Simulation summary

Within r²SCAN, Mg2Co3Ga [R-3m] (+2% biaxial strain in the (0001) plane) (remark: without LO-TO splitting) is found to have a highest optical phonon frequency at Γ of 319 cm⁻¹.
CaLi2Na2P2 [R-3m] was studied in PBEsol (remark: without LO-TO splitting), where its highest optical phonon frequency at Γ equals 411 cm⁻¹.
HfSiO4 [I41/amd] (-1% biaxial strain in the (110) plane) was studied in HSE06 (remark: without LO-TO splitting), where its highest optical phonon frequency at Γ equals 1045 cm⁻¹. As measured, unstrained HfSiO4 (I41/amd) has a highest zone-centre phonon of 1022 cm⁻¹ (powder, Raman spectroscopy).
Within HSE06, ReIr5 [Cmmm] (+3% biaxial strain in the (001) plane) (remark: without LO-TO splitting) is found to have a highest optical phonon frequency at Γ of 200 cm⁻¹.
Within r²SCAN, Sn3InLu2O6 [C2/m] (under biaxial strain of -2% in the (010) plane) (remark: without LO-TO splitting) is found to have a highest optical phonon frequency at Γ of 588 cm⁻¹.
WGeSi [I4mm] was studied in PBEsol (remark: without LO-TO splitting), where its highest optical phonon frequency at Γ equals 369 cm⁻¹.
Ag3Ca2 [P-3m1] was studied in PET-MAD-S 1.6 (machine-learned potential) (remark: without LO-TO splitting), where its highest optical phonon frequency at Γ equals 184 cm⁻¹.
Within PBEsol, Zr3LaN4 [Pm-3m] (remark: without LO-TO splitting) is found to have a highest optical phonon frequency at Γ of 567 cm⁻¹.
Within HSE06, Ga2Zn2AlBa [P-3m1] (remark: without LO-TO splitting) is found to have a highest optical phonon frequency at Γ of 188 cm⁻¹.
Within PBEsol, PdCo5 [P-3m1] (pressure: 15 GPa) (remark: without LO-TO splitting) is found to have a highest optical phonon frequency at Γ of 319 cm⁻¹.
Mo2S3Te [P3m1] was studied in r2SCAN+rVV10 (remark: without LO-TO splitting), where its highest optical phonon frequency at Γ equals 395 cm⁻¹.
CoGe (cobalt monogermanide) [Pnma] (under biaxial strain of -3% in the (010) plane) was studied in r²SCAN (remark: without LO-TO splitting), where its highest optical phonon frequency at Γ equals 311 cm⁻¹.
Within PBEsol, GaTi6C [R-3] (remark: without LO-TO splitting) is found to have a highest optical phonon frequency at Γ of 660 cm⁻¹.
Ga3BP4 [Amm2] was studied in PET-MAD-S 1.6 (machine-learned potential) (remark: without LO-TO splitting), where its highest optical phonon frequency at Γ equals 601 cm⁻¹.
LiInTe2 (lithium indium ditelluride) [P-3m1] was studied in LDA (remark: without LO-TO splitting), where its highest optical phonon frequency at Γ equals 256 cm⁻¹.
Within LDA, stannite-type copper cadmium tin sulphide (remark: without LO-TO splitting) is found to have a highest optical phonon frequency at Γ of 343 cm⁻¹.
Within PET-OMAD-S (machine-learned potential), CuIr2Mg6 [P-3m1] (remark: without LO-TO splitting) is found to have a highest optical phonon frequency at Γ of 343 cm⁻¹.
ordered BiAl0.75Ga0.25O3 [P-1] (constrained to the Y4Al3GaO12 lattice) was studied in SevenNet-0 (machine-learned potential) (remark: without LO-TO splitting), where its highest optical phonon frequency at Γ equals 733 cm⁻¹.
Zn3IrSc4 [P4/mmm] was studied in HSE06 (remark: without LO-TO splitting), where its highest optical phonon frequency at Γ equals 265 cm⁻¹.
Within SevenNet-l3i5+D3(BJ) (machine-learned potential), Al2Zn2Se5 [P-3m1] (remark: without LO-TO splitting) is found to have a highest optical phonon frequency at Γ of 456 cm⁻¹.
FeSi (iron monosilicide) [Pm-3m] was studied in r²SCAN (remark: without LO-TO splitting), where its highest optical phonon frequency at Γ equals 338 cm⁻¹. When FeSi (cubic B20, P213) is measured, the highest zone-centre phonon is 436 cm⁻¹ (Raman scattering).
Within PBEsol+D3(BJ), CSe2 (carbon diselenide) [Cmce] (pressure: 4.5 GPa) (remark: without LO-TO splitting) is found to have a highest optical phonon frequency at Γ of 1216 cm⁻¹.
Ag4Al [Immm] was studied in HSE06 (remark: without LO-TO splitting), where its highest optical phonon frequency at Γ equals 197 cm⁻¹.
Within r²SCAN, HgAgNaGeSSe3 [P1] (under biaxial strain of -1% in the (010) plane) (remark: without LO-TO splitting) is found to have a highest optical phonon frequency at Γ of 366 cm⁻¹.
ordered In0.2Al0.8P [R3m] (pressure: 1.5 GPa) was studied in PET-OMAD-S (machine-learned potential) (remark: without LO-TO splitting), where its highest optical phonon frequency at Γ equals 471 cm⁻¹.
LaHTeSe [Pm] was studied in rVV10 (remark: without LO-TO splitting), where its highest optical phonon frequency at Γ equals 2212 cm⁻¹.
CuMgO2 [Cmme] was studied in r²SCAN (remark: without LO-TO splitting), where its highest optical phonon frequency at Γ equals 545 cm⁻¹.
Within PET-OMAD-S (machine-learned potential), Ni2Ti [Fd-3m] (+1.6% strain applied along the [001] axis) (remark: without LO-TO splitting) is found to have a highest optical phonon frequency at Γ of 412 cm⁻¹.
Zn4PbSeTe4 [R3m] was studied in PBEsol (remark: without LO-TO splitting), where its highest optical phonon frequency at Γ equals 205 cm⁻¹.
Within r²SCAN, FeNi2Te4 [C2/m] (remark: without LO-TO splitting) is found to have a highest optical phonon frequency at Γ of 209 cm⁻¹.
Within PBEsol, AgPtNiZn [I-4m2] (remark: without LO-TO splitting) is found to have a highest optical phonon frequency at Γ of 222 cm⁻¹.
Within SOGGA, MgSr3N [Pm-3m] (remark: without LO-TO splitting) is found to have a highest optical phonon frequency at Γ of 186 cm⁻¹.